Computed values

[r2SCAN+rVV10] triclinic NaGdCl₄ (No. 2): modulus of rigidity (G) = 13.5 GPa, modulus of elasticity in tension = 34.3 GPa, Poisson coefficient = 0.27, mass per unit volume = 3.59 g cm⁻³, inverse volume compressibility = 24.0 GPa, elastic anisotropy (universal index) = 0.76
[DFT (r2SCAN)] Y6SnP2S3 (C2/m): modulus of rigidity (G) = 52.3 GPa, modulus of elasticity in tension = 129 GPa, Poisson coefficient = 0.24, mass per unit volume = 4.81 g cm⁻³, inverse volume compressibility = 82.0 GPa, elastic anisotropy (universal index) = 0.70
[DFT (r2SCAN)] tetragonal SrRhPdP₂ (No. 119): modulus of rigidity (G) = 35.9 GPa, modulus of elasticity in tension = 97.7 GPa, Poisson coefficient = 0.36, mass per unit volume = 7.00 g cm⁻³, inverse volume compressibility = 118 GPa, elastic anisotropy (universal index) = 5.8
[DFT (r2SCAN)] orthorhombic TlBaVO₄ (No. 62): modulus of rigidity (G) = 18.1 GPa, modulus of elasticity in tension = 48.7 GPa, Poisson coefficient = 0.35, mass per unit volume = 6.21 g cm⁻³, inverse volume compressibility = 53.3 GPa, elastic anisotropy (universal index) = 2.9
[r2SCAN+rVV10] monoclinic Ba₂Y₃S₆ (No. 12): modulus of rigidity (G) = 34.1 GPa, modulus of elasticity in tension = 85.4 GPa, Poisson coefficient = 0.25, mass per unit volume = 4.04 g cm⁻³, inverse volume compressibility = 57.9 GPa, elastic anisotropy (universal index) = 0.81
[DFT (r2SCAN)] Mg3NbPt4 (P4/mmm): modulus of rigidity (G) = 75.1 GPa, modulus of elasticity in tension = 194 GPa, Poisson coefficient = 0.29, mass per unit volume = 12.5 g cm⁻³, inverse volume compressibility = 155 GPa, elastic anisotropy (universal index) = 0.73
[DFT (r2SCAN)] Ag3Zn5 (Cmmm): modulus of rigidity (G) = 26.2 GPa, modulus of elasticity in tension = 72.6 GPa, Poisson coefficient = 0.38, mass per unit volume = 8.91 g cm⁻³, inverse volume compressibility = 105 GPa, elastic anisotropy (universal index) = 14
[DFT (r2SCAN)] Rh2CuZn3 (Cmmm): modulus of rigidity (G) = 72.5 GPa, modulus of elasticity in tension = 191 GPa, Poisson coefficient = 0.31, mass per unit volume = 9.86 g cm⁻³, inverse volume compressibility = 172 GPa, elastic anisotropy (universal index) = 1.2
[r2SCAN+rVV10] alpha-As₂Te₃ (No. 12): modulus of rigidity (G) = 18.4 GPa, modulus of elasticity in tension = 44.7 GPa, Poisson coefficient = 0.22, mass per unit volume = 6.04 g cm⁻³, inverse volume compressibility = 23.5 GPa, elastic anisotropy (universal index) = 2.1; vs experiment: density 6 g/cm³ (300 K), bulk modulus 24 GPa (powder, high-pressure X-ray diffraction)
[r2SCAN+rVV10] C10H16Cl2N4 (C2/c): modulus of rigidity (G) = 6.0 GPa, modulus of elasticity in tension = 15.8 GPa, Poisson coefficient = 0.32, mass per unit volume = 1.44 g cm⁻³, inverse volume compressibility = 13.5 GPa, elastic anisotropy (universal index) = 2.9
[r2SCAN+U] orthorhombic ZnAlVO₄ (No. 74): modulus of rigidity (G) = 87.3 GPa, modulus of elasticity in tension = 228 GPa, Poisson coefficient = 0.31, mass per unit volume = 4.89 g cm⁻³, inverse volume compressibility = 197 GPa, elastic anisotropy (universal index) = 0.41
[DFT (r2SCAN)] Y2TiSi2 (P4/mbm): modulus of rigidity (G) = 67.8 GPa, modulus of elasticity in tension = 163 GPa, Poisson coefficient = 0.20, mass per unit volume = 4.40 g cm⁻³, inverse volume compressibility = 91.9 GPa, elastic anisotropy (universal index) = 0.23
[DFT (r2SCAN)] Na4Al3Ge3O12Cl (P-43n): modulus of rigidity (G) = 25.2 GPa, modulus of elasticity in tension = 65.7 GPa, Poisson coefficient = 0.31, mass per unit volume = 2.79 g cm⁻³, inverse volume compressibility = 56.3 GPa, elastic anisotropy (universal index) = 0.36
[DFT (r2SCAN)] orthorhombic CsPbPO₄ (No. 62): modulus of rigidity (G) = 12.5 GPa, modulus of elasticity in tension = 32.7 GPa, Poisson coefficient = 0.31, mass per unit volume = 5.63 g cm⁻³, inverse volume compressibility = 23.9 GPa, elastic anisotropy (universal index) = 1.9
[r2SCAN+rVV10] cubic Pd₄SnSb₁₂ (No. 204): modulus of rigidity (G) = 25.4 GPa, modulus of elasticity in tension = 69.1 GPa, Poisson coefficient = 0.36, mass per unit volume = 7.79 g cm⁻³, inverse volume compressibility = 82.4 GPa, elastic anisotropy (universal index) = 0.51
[DFT (r2SCAN)] alpha-P3N5 (C2/c): modulus of rigidity (G) = 92.6 GPa, modulus of elasticity in tension = 231 GPa, Poisson coefficient = 0.25, mass per unit volume = 2.74 g cm⁻³, inverse volume compressibility = 150 GPa, elastic anisotropy (universal index) = 0.93; vs experiment: P3N5 (Imm2): bulk modulus 116 GPa (powder, synchrotron XRD in a diamond anvil cell to 32.6 GPa); P3N5 (α): density 2.77 g/cm³
[DFT (r2SCAN)] orthorhombic Zr₃B₄ (No. 71): modulus of rigidity (G) = 169 GPa, modulus of elasticity in tension = 395 GPa, Poisson coefficient = 0.17, mass per unit volume = 6.20 g cm⁻³, inverse volume compressibility = 196 GPa, elastic anisotropy (universal index) = 0.11
[DFT (r2SCAN)] triclinic La₅C₂Cl₉ (No. 2): modulus of rigidity (G) = 17.8 GPa, modulus of elasticity in tension = 46.2 GPa, Poisson coefficient = 0.30, mass per unit volume = 4.31 g cm⁻³, inverse volume compressibility = 35.9 GPa, elastic anisotropy (universal index) = 0.73
[DFT (r2SCAN)] Ti3Fe8Pt (P3m1): modulus of rigidity (G) = 78.7 GPa, modulus of elasticity in tension = 202 GPa, Poisson coefficient = 0.28, mass per unit volume = 8.27 g cm⁻³, inverse volume compressibility = 154 GPa, elastic anisotropy (universal index) = 0.24
[r2SCAN+rVV10] FeTi4Te8 (C2/m): modulus of rigidity (G) = 30.2 GPa, modulus of elasticity in tension = 74.2 GPa, Poisson coefficient = 0.23, mass per unit volume = 6.42 g cm⁻³, inverse volume compressibility = 45.7 GPa, elastic anisotropy (universal index) = 0.59
[DFT (r2SCAN)] orthorhombic Ni₄Pt₃ (No. 71): modulus of rigidity (G) = 95.8 GPa, modulus of elasticity in tension = 252 GPa, Poisson coefficient = 0.32, mass per unit volume = 15.2 g cm⁻³, inverse volume compressibility = 230 GPa, elastic anisotropy (universal index) = 0.65
[DFT (r2SCAN)] orthorhombic Eu₂ZnP₂ (No. 36): modulus of rigidity (G) = 31.3 GPa, modulus of elasticity in tension = 78.9 GPa, Poisson coefficient = 0.26, mass per unit volume = 6.10 g cm⁻³, inverse volume compressibility = 54.2 GPa, elastic anisotropy (universal index) = 0.97
[r2SCAN+rVV10] tetragonal Ba₂RuAuN (No. 123): modulus of rigidity (G) = 31.7 GPa, modulus of elasticity in tension = 82.6 GPa, Poisson coefficient = 0.30, mass per unit volume = 7.93 g cm⁻³, inverse volume compressibility = 63.5 GPa, elastic anisotropy (universal index) = 3.4
[r2SCAN+rVV10] rhombohedral Tl₄HfTe₄ (No. 148): modulus of rigidity (G) = 11.3 GPa, modulus of elasticity in tension = 29.8 GPa, Poisson coefficient = 0.32, mass per unit volume = 8.53 g cm⁻³, inverse volume compressibility = 27.5 GPa, elastic anisotropy (universal index) = 1.0
[DFT (r2SCAN)] PdCrS2 (P63/mmc): modulus of rigidity (G) = 46.6 GPa, modulus of elasticity in tension = 119 GPa, Poisson coefficient = 0.27, mass per unit volume = 5.66 g cm⁻³, inverse volume compressibility = 74.3 GPa, elastic anisotropy (universal index) = 2.4
[DFT (r2SCAN)] trigonal BaAg₂MgV₂O₈ (No. 147): modulus of rigidity (G) = 36.6 GPa, modulus of elasticity in tension = 97.0 GPa, Poisson coefficient = 0.33, mass per unit volume = 5.32 g cm⁻³, inverse volume compressibility = 90.8 GPa, elastic anisotropy (universal index) = 0.21
[r2SCAN+rVV10] triclinic TaMo₄Se₁₀ (No. 1): modulus of rigidity (G) = 34.2 GPa, modulus of elasticity in tension = 84.1 GPa, Poisson coefficient = 0.23, mass per unit volume = 7.24 g cm⁻³, inverse volume compressibility = 40.8 GPa, elastic anisotropy (universal index) = 3.6
[DFT (r2SCAN)] YNiIn5 (P4/mmm): modulus of rigidity (G) = 27.7 GPa, modulus of elasticity in tension = 73.5 GPa, Poisson coefficient = 0.33, mass per unit volume = 7.68 g cm⁻³, inverse volume compressibility = 71.3 GPa, elastic anisotropy (universal index) = 0.96
[DFT (r2SCAN)] cubic Er₃Cu₃Sb₄ (No. 220): modulus of rigidity (G) = 56.2 GPa, modulus of elasticity in tension = 138 GPa, Poisson coefficient = 0.23, mass per unit volume = 9.17 g cm⁻³, inverse volume compressibility = 85.6 GPa, elastic anisotropy (universal index) = 0.00
[DFT (r2SCAN)] trigonal YTiSbO₆ (No. 149): modulus of rigidity (G) = 75.0 GPa, modulus of elasticity in tension = 195 GPa, Poisson coefficient = 0.30, mass per unit volume = 5.23 g cm⁻³, inverse volume compressibility = 155 GPa, elastic anisotropy (universal index) = 0.58
[DFT (r2SCAN)] Zr5CoSb3 (P63/mcm): modulus of rigidity (G) = 71.6 GPa, modulus of elasticity in tension = 180 GPa, Poisson coefficient = 0.26, mass per unit volume = 7.85 g cm⁻³, inverse volume compressibility = 122 GPa, elastic anisotropy (universal index) = 0.10
[DFT (r2SCAN)] tetragonal NiRh₉Ir₂ (No. 123): modulus of rigidity (G) = 161 GPa, modulus of elasticity in tension = 407 GPa, Poisson coefficient = 0.26, mass per unit volume = 13.9 g cm⁻³, inverse volume compressibility = 287 GPa, elastic anisotropy (universal index) = 0.26